Computed values

perovskite yttrium orthochromite
functional: r2SCAN, with HSE06's ε∞
static k value: 16.1
expt.: static permittivity = 21.7 (polycrystal, impedance spectroscopy)